Simulation summary

Calculations on YRhPtPd (Pmmm) (on the lattice of ScRhPtPd) with r2SCAN yield an average nearest-neighbor distance of 2.778 Å and an average of the 12 shortest interatomic distances from the Y site of 2.792 Å.
Calculations on AlRuTi (P-62m, #189) with MACE-MPA-0 (machine-learned potential) yield a G_VRH of 38.14 GPa, a polycrystalline Young's modulus (Hill) of 105.2 GPa, an elastic tensor component C11 of 199.4 GPa, an elastic tensor component C12 of 159.2 GPa, an elastic tensor component C13 of 92.62 GPa and an elastic tensor component C33 of 215.0 GPa.
With BLYP, we obtain for Sn5Ge4Si (Imm2, #44) (at p = 4 GPa) a D(E) averaged from about 0.2 eV below to about 0.2 eV above E_F of 0.095 states/eV per atom.
Calculations on SnGeSi6 (P3m1, #156) with HSE06 yield a volume per atom of 22.0 A^3/atom.
Calculations on NaBiS2 (R-3m) with PBEsol yield a lowest zone-center optical phonon frequency (negative if imaginary) of -75.10 cm-1, an average high-frequency dielectric constant of 7.485, a static refractive index n(0) averaged over directions of 2.736 and a Δn (n_e − n_o) of -0.926.
Calculations on Al2Cu5Au (I4/mmm, #139) with PBEsol yield a D(E) averaged from about 0.2 eV below to about 0.2 eV above E_F of 0.315 states/eV per atom, a G_VRH of 48.88 GPa, a polycrystalline Young's modulus (Hill) of 132.6 GPa, an elastic tensor component C11 of 240.1 GPa, an elastic tensor component C12 of 80.69 GPa and an elastic tensor component C13 of 140.6 GPa.
Calculations on PbPd2Mn (Fm-3m, #225) (constrained to the MnPd2Sn lattice) with r2SCAN (remark: without LO-TO splitting) yield a highest optical phonon frequency at Γ of 178 cm-1.
Calculations on CaInGeH (P3m1) with optB88-vdW yield a volume per atom of 20.4 A^3/atom.
With PBEsol, we obtain for beta-Si3N4 (P63/m) (+2% uniaxial strain along [0001]) an energy difference ΔE with respect to the unstrained lattice of 6.138 meV atom⁻¹ and a uniaxial stress (+ tensile, − compressive) of 9.278 GPa.
With MS0, we obtain for ZrWNb2 (Fm-3m) (on the lattice of ZrWMo2) a D(E) averaged from about 0.2 eV below to about 0.2 eV above E_F of 1.202 states/eV per atom and an average electron speed at the Fermi level of 5.404 10⁵ m/s.
With HSE06, we obtain for Cd3MgS2Te2 (P3m1, #156) a theoretical direct band gap of 1.001 eV and a harmonic mean of the directional hole effective masses of 0.348 m_e.
With PET-OMAD-S (machine-learned potential), we obtain for ScAlN2 (I41/amd) a volume per atom of 9.9 A^3/atom.
Calculations on Ba3SiO (Imma) with BEEF-vdW yield a volume per atom of 31.4 A^3/atom.
With r2SCAN, we obtain for Pd3ScAl2 (P4/mmm, #123) a theoretical energy band gap of 0.00 eV.
With PBEsol, we obtain for AlGaSc2N4 (P4/mmm, #123) (-2.4% (001) biaxial strain) a volume per atom of 9.9 A^3/atom.
Calculations on KRbLi2Te2 (P4mm) with HISS+SOC yield a theoretical energy band gap of 3.19 eV.
With r2SCAN+D3(BJ), we obtain for Hg3GeO4 (P1) a volume per atom of 17.4 A^3/atom.
Calculations on Mn3Hg2S2Te3 (R3m, #160) with PBEsol (remark: not the ground state) yield a D(E) averaged from about 0.2 eV below to about 0.2 eV above E_F of 0.319 states/eV per atom, a degree of spin polarisation around E_F of -49.97 % and a maximum atom-resolved spin moment of 4.373 Bohr magnetons.
Calculations on Pd2CsH (Fd-3m, #227) with r2SCAN yield a volume per atom of 18.9 A^3/atom.
Calculations on AlLiSe2 (P-3m1, #164) with AM05 yield a harmonic mean of the directional hole effective masses of 0.467 m_e.
Calculations on Te4Sb3AsI4 (Cm, #8) with rVV10 yield a harmonic mean of the directional hole effective masses of 0.486 m_e, a G_VRH of 10.26 GPa, a polycrystalline Young's modulus (Hill) of 26.63 GPa, a Γ-point frequency of the computational cell's topmost phonon branch of 175.4 cm-1, a ΔH_mix relative to TeAsI (P21/m) and TeSbI (P21/m) of 2.482 meV atom⁻¹ and a Poisson's ratio (Hill) of 0.298.
Calculations on SnBe2GeAs4 (I-4, #82) (-1% (001) biaxial strain) with PET-OMat-S (machine-learned potential) (remark: without LO-TO splitting) yield a highest optical phonon frequency at Γ of 538 cm-1.
Calculations on Mo4W5 (I4/mmm, #139) (biaxially strained by -3% in the (100) plane, cell otherwise fixed) with r2SCAN (remark: without LO-TO splitting) yield a highest optical phonon frequency at Γ of 283 cm-1.
With PBEsol, we obtain for GaZn2Y (Amm2, #38) a formation energy per atom of -0.47 eV per atom.
With rVV10, we obtain for ZrVS3Te (P3m1, #156) (constrained to the HfZrS3Te lattice) a net spin moment of 0.20 μB per atom.
Calculations on Ag10CoNi (I4/mmm) with r2SCAN yield a lowest zone-center optical phonon frequency (negative if imaginary) of 58.96 cm-1.
With vdW-DF3-opt1, we obtain for NiAs-type NbS (P63/mmc) a D(E) averaged from about 0.2 eV below to about 0.2 eV above E_F of 0.673 states/eV per atom and an average electron speed at the Fermi level of 5.120 10⁵ m/s.
Calculations on MnCo2Ge (Fm-3m) (-0.8% uniaxial strain along [111]) with PBEsol yield a net spin moment of 1.25 μB per atom. Measurements on unstrained MnCo2Ge (Fm-3m) find a saturation moment per atom of 1.278 μB (saturation magnetisation).
With r2SCAN, we obtain for α-Cr2Zr (remark: without LO-TO splitting) a highest optical phonon frequency at Γ of 330 cm-1.
With LDA, we obtain for BaVNiSb2 (I-4m2) a theoretical energy band gap of 0.00 eV.
With AM05, we obtain for AuZnSrBa3 (Pmm2, #25) a D(E) averaged from about 0.4 eV below to about 0.4 eV above E_F of 1.216 states/eV per atom.
Calculations on LuSc2S4 (C2/m) with HSE06 yield a volume per atom of 20.9 A^3/atom.